Simulation summary

HSE06 run on Ba4GeTeIBr in P2/m finished: calculated band gap = 0.5 eV
PBEsol run on intermetallic SrMg2Hg6 in Immm, #71, +1.2% biaxial strain in the (001) plane finished: calculated band gap = 0.0 eV
HSEsol run on thallium bismuth chloride (TlBiCl6) in R-3m, #166 finished: calculated band gap = 1.8 eV
r2SCAN run on Pb7S3SeTe3 in R3m, -1.5% biaxial strain in the (10-10) plane finished: calculated band gap = 0.5 eV
HSE06 run on Ga5N4P in R3m, #160 finished: calculated band gap = 0.0 eV
HSE06 run on BiCaAsO6 in P312, #149 finished: calculated band gap = 3.4 eV
HSE06 run on sodium chromium telluride (NaCrTe2) in R-3m, #166 finished: calculated band gap = 0.2 eV
HSE06+D3 run on fcc Ar in Fm-3m finished: calculated band gap = 10.2 eV; vs lab value: band gap 14.2 eV (exciton series limit in absorption and reflection)